NaNbS2 [P63/mmc] (on the lattice of NaNbSe2) was studied in HSE06@PBE, where its computed band gap equals 0.65 eV.

TaBiCaBaO6 [Cm, No. 8] (at the lattice parameters of BaSrBiTaO6) was studied in GW (G0W0 from HSE06), where its computed band gap equals 4.17 eV.

Within HISS+SOC, the calcium zirconium sulfide Ca6ZrS8 [Fm-3m, No. 225] is found to have a computed band gap of 3.51 eV.

Within PBEsol, LaBi2 [Pnma] is found to have a computed band gap of 0.00 eV.

Within TPSS, CsNa2LaI6 [R3] is found to have a computed band gap of 3.44 eV.

ordered MgS0.5Te0.5 [P3m1, No. 156] was studied in B3LYP, where its computed band gap equals 2.82 eV.

Within TPSS, intermetallic ZnMoPt6 [P4/mmm, No. 123] (at the lattice parameters of MgMoPt6) is found to have a computed band gap of 0.00 eV.

AlB2-type NbB2 [P6/mmm] was studied in MS2, where its computed band gap equals 0.00 eV. Experiment gives NbB2 (P6/mmm) a band gap of 0 eV (a metal, no gap).

Within HSE06, intermetallic TaPt [Cmcm, No. 63] is found to have a computed band gap of 0.00 eV. In experiments on TaPt (phase not stated), the band gap is 0 eV (a metal, no gap).

Within PBEsol, intermetallic V3Co6Zn2Ga [Immm, No. 71] is found to have a computed band gap of 0.00 eV.

Within HSE06, intermetallic AlRuPdIn [F-43m, No. 216] is found to have a computed band gap of 0.00 eV.

Within r2SCAN0, wurtzite ZnTe (+1.5% [11-20] uniaxial strain, lateral dimensions fixed) is found to have a computed band gap of 3.13 eV. Measurements on ZnTe (P63mc) find a band gap of 2.3 eV (nanostructure, micro-photoluminescence of single nanowires at room temperature).

the lead mercury sulfide PbHgS2 [P3m1, No. 156] was studied in HSE06, where its computed band gap equals 1.29 eV.

Ti2Si3C5 [P3m1, No. 156] (at the lattice parameters of W2Si3C5) was studied in HSE06, where its computed band gap equals 1.08 eV.

Within HISS, the zirconium molybdenum silicide ZrMoSi2 [P2_1/m, No. 11] is found to have a computed band gap of 0.00 eV.

ZnHg2MgCd2S6 [Cm, No. 8] was studied in MS1, where its computed band gap equals 1.21 eV.